Calculated properties

formula & symmetry & system & method & result & measured \\
\hline
MgCdZn2O4 & Amm2 & - & DFT-r2SCAN & lattice parameter along the a axis 3.323 Å; cell length b 7.853 Å; lattice parameter c 8.270 Å; mass per unit volume 5.101 g cm⁻³; mean NN distance 1.989 Å; shortest nearest-neighbor distance 1.966 Å & - \\
Nowotny–Juza LiMgAs & - & - & DFT-r2SCAN & lattice parameter along the a axis 6.157 Å; mass per unit volume 3.021 g cm⁻³; mean NN distance 2.666 Å; shortest nearest-neighbor distance 2.666 Å & a = 6.21 Å \\
trigonal ZrSe2 & P-3m1 & P_Se center, +0.75% (0001) epitaxial strain, dopant fraction 1/18 & PBE+D3(BJ) & lattice parameter along the a axis 3.768 Å; lattice parameter c 5.962 Å; mean dopant-site bond length (CN = 3) 2.546 Å; ΔV/V (per-atom volumes) -1.010 % & - \\
rhombohedral Sr2NCl & R-3m & at a (0001) biaxial strain of +1% & DFT-PBEsol & lattice parameter along the a axis 3.892 Å; lattice parameter c 20.76 Å & unstrained Sr2NCl (R-3m): a = 3.889, c = 20.898 Å (diffraction) \\
Ga4Te2SeS & P3m1 & Cl substituting for S, 1 in 4 & PBE+D3(BJ) & lattice parameter along the a axis 3.929 Å; lattice parameter c 16.05 Å; mean dopant-site bond length (CN = 3) 2.687 Å; ΔV/V (per-atom volumes) 1.327 % & - \\
hexagonal YRu3AlSi & P-6m2 & - & DFT-PBEsol & lattice parameter along the a axis 5.483 Å; lattice parameter c 3.721 Å & - \\
trigonal Ge3SSeTe & P3m1 & - & DFT-PBEsol & lattice parameter along the a axis 3.948 Å; lattice parameter c 9.964 Å & - \\
CuPt-ordered InGaSb2 & R3m & under -1.5% of biaxial strain in the (0001) plane ({111} on the underlying cubic axes) & DFT-PBEsol & lattice parameter along the a axis 4.400 Å; lattice parameter c 22.13 Å & - \\
monoclinic Ga2Al4As3Sb3 & Pm & - & DFT-PBEsol & lattice parameter along the a axis 7.226 Å; cell length b 4.180 Å; lattice parameter c 10.25 Å; mass per unit volume 4.494 g cm⁻³; mean NN distance 2.519 Å; lattice angle β of the conventional cell 90.05 degrees & - \\
monoclinic NaMnO2 & P2/c & Zn_Mn center, 1 in every 8 substituted & DFT-PBE & lattice parameter along the a axis 2.882 Å; cell length b 6.353 Å; lattice parameter c 5.625 Å; mean dopant-site bond length (CN = 4) 2.022 Å; ΔV/V (per-atom volumes) -0.208 % & - \\
Sb4S3Te3 & Cm & - & DFT-PBEsol & lattice parameter along the a axis 18.03 Å; cell length b 4.145 Å; lattice parameter c 7.464 Å; mass per unit volume 5.823 g cm⁻³; mean NN distance 2.668 Å; lattice angle β of the conventional cell 99.06 degrees & - \\
trigonal VMoS2Se2 & P3m1 & - & PBE+D3(BJ) & lattice parameter along the a axis 3.213 Å; lattice parameter c 12.14 Å & - \\
hexagonal Ti2NBr & P-6m2 & O_N center, 1 in every 9, with -1% equibiaxial strain parallel to (0001) in the ordered crystal's frame & DFT-PBEsol & lattice parameter along the a axis 3.035 Å; lattice parameter c 6.497 Å; mean dopant-site bond length (CN = 6) 2.207 Å; ΔV/V (per-atom volumes) 0.083 % & - \\
monoclinic Ga3AlAs3Sb & Pm & Ge_Al center, 1 in every 4 substituted & DFT-r2SCAN & lattice parameter along the a axis 7.141 Å; cell length b 4.116 Å; lattice parameter c 7.093 Å; mean dopant-site bond length (CN = 4) 2.546 Å; ΔV/V (per-atom volumes) 1.029 % & - \\
15R-ZnS & - & - & DFT-PBEsol & lattice parameter along the a axis 3.783 Å; lattice parameter c 46.43 Å & a = 3.822, c = 46.79 Å (SiC-type polytype, c = 46.79 A) \\
Fe2NiO3 & - & thin film exposing the (001) face, film thickness ~13 Å & DFT-PBE & lattice parameter along the a axis 2.981 Å; mean NN distance 2.084 Å; thickness excluding van der Waals radii 11.13 Å & - \\